RbHgTlCl6 (space group P312) was studied in r2SCAN meta-GGA, where its electron effective mass equals 0.89 electron masses.
Ti2TlN (space group R3m) was studied in optPBE-vdW, where its volume equals 15.1 Å³ per atom.
Within PBEsol+D3, K2CdGeSe4 (space group I-4) (remark: doubtful: it relaxed to a cell whose proportions differ from the given one's by over 8%) is found to have an electron effective mass of 0.26 electron masses.
Within DFT (PBEsol), Mg4LaGa3 (space group P4/mmm) is found to have a lowest optical phonon at the zone centre (negative if imaginary) of 75.42 cm⁻¹.
ZnPbO3 (space group R-3) was studied in r2SCAN meta-GGA, where its volume equals 12.3 Å³ per atom.
Within HSE06 hybrid DFT, Sc2FeVO6 (space group R3) is found to have a largest spin moment on one atom of 4.138 μB.
Within MACE-MPA-0 (machine-learned potential), Mn3Co3Al5Ge (space group Cmm2) is found to have a lowest optical phonon at the zone centre (negative if imaginary) of 143.2 cm⁻¹.
CdN3 (space group P21/c) was studied in r2SCAN+D3(BJ), where its volume equals 14.7 Å³ per atom.
Within r2SCAN meta-GGA, MgMo5Te8 (space group F-43m) is found to have a formation energy of 0.04 eV per atom.
FeSi-type chromium monogermanide (moments aligned in the same direction) was studied in optB88-vdW+SOC, where its magnetic moment equals 0.36 μB per atom.
Within DFT-LDA, Sr2UCu2S5 (space group C2/m) (uniaxial strain ∥ [001]: +1%) is found to have a magnetic moment of 0.20 μB per atom.
Within PBEsol+DMFT, Sr3Ni2O5 (space group Cmmm) is found to have a largest lasting moment of a d shell in the paramagnet of 1.784 μB and a largest instantaneous moment of a d shell of 1.851 μB.
Ti5Ru3 (space group P4/mmm) was studied in HSE12s, where its calculated band gap equals 0.00 eV.
Within AM05, CaAl2Te4 (space group I422) is found to have a calculated smallest direct gap of 1.496 eV.
Within r2SCAN meta-GGA, SrCaY4O8 (space group Amm2) (+1.2% (001) biaxial strain) is found to have a longest distance from Ca to its first shell of neighbours of 2.314 Å and a strain normal to the (001) plane of -0.841 %.
GaAlNSb (space group Cm) (Cm order with 50% unlike pairs) was studied in HSE06 hybrid DFT (remark: doubtful: it includes the strain energy of another functional's geometry), where its formation energy equals -0.26 eV per atom.
BaAg2Pd (space group Cmcm) (-1.6% (100) biaxial strain) was studied in r2SCAN meta-GGA, where its longest distance from Pd to its first shell of neighbours equals 3.320 Å and its strain normal to the (100) plane equals 1.234 %.
Mn5Ga2Ge (space group I-4m2) (ε_biax = +2% in the (001) plane, all other strains zero) was studied in HSE12s (remark: not the ground state), where its calculated band gap equals 0.00 eV.
CaTiSeO6 (space group P312) (in the CaGeSeO6 lattice) was studied in DFT (PBEsol), where its bulk modulus equals 131 GPa.
PuGa2 (space group P6/mmm) (+1.5% biaxial strain in the (11-20) plane) was studied in DFT (PBEsol), where its magnetic moment equals 1.86 μB per atom.
Within DFT (PBEsol), CsTiS2 (space group R3m) is found to have a formation energy of -1.36 eV per atom.
Within r2SCAN meta-GGA, HfZrSi2 (space group P4/mmm) (under uniaxial strain of +3% in the [100] direction, other dimensions fixed) is found to have a lowest optical phonon at the zone centre (negative if imaginary) of 98.01 cm⁻¹.
Sc2CrMnCSi2 (space group Cm) (Cm order with 33% unlike pairs) was studied in DFT (PBEsol), where its magnetic moment equals 0.10 μB per atom.
NiTa3Nb2Ru6 (space group P4mm) was studied in DFT (PBEsol), where its lowest optical phonon at the zone centre (negative if imaginary) equals 41.62 cm⁻¹.
Within r2SCAN meta-GGA, In3Sc2N5 (space group C2/m) is found to have a volume of 12.2 Å³ per atom.
RuNiCo6 (space group Pmm2) was studied in r2SCAN meta-GGA, where its magnetic moment equals 1.44 μB per atom.
Within HSE06 hybrid DFT, elemental silicon (space group Ia-3) (uniaxial strain ∥ [001]: +1.2%) is found to have an energy relative to the unstrained cell of 1.401 meV/atom and a uniaxial stress, positive in tension of 2.159 GPa.
Within DSH, GaBN2 (space group P3m1) (+1% biaxial strain in the (0001) plane) is found to have a calculated smallest direct gap of 5.246 eV.
FePdNi (space group P-6m2) was studied in r2SCAN meta-GGA, where its formation energy equals -0.02 eV per atom.
Within HSE06 hybrid DFT, silver iron disulfide (space group I-4) is found to have a calculated band gap of 1.89 eV. Measurements on AgFeS2 (I-42d) find a band gap of 0.88 eV (nanostructure, optical measurements on nanowire ensembles).
Within SOGGA, Zr4Ti4Ag3Hg (space group I4mm) is found to have a volume of 18.6 Å³ per atom.
Within DFT (PBEsol), Ag3ZrF7 (space group R3m) is found to have a formation energy of -2.18 eV per atom.